Calculated properties

When HfZrSnS6 (P3m1) (+1.5% equibiaxial strain in (0001)) is calculated with PET-OMat-S+D3(BJ) (machine-learned potential), the volume is 22.4 Å3/atom.

When HfSSe (R3m) (uniaxial strain ε = +1.2% along [1-100]) is calculated with PET-OMat-S+D3(BJ) (machine-learned potential), the volume is 22.7 Å3/atom.

We ran LDA on TlI-type SnS (uniaxial strain ε = +2.4% along [001]) and found that its volume is 22.8 Å3/atom. In the lab, unstrained SnS (Pnma) shows a volume of 24.31 Å³/atom (diffraction).

When Co3ZnSi5 (P3m1) (+1.2% equibiaxial strain in (0001)) is calculated with PBE, the volume is 13.4 Å3/atom.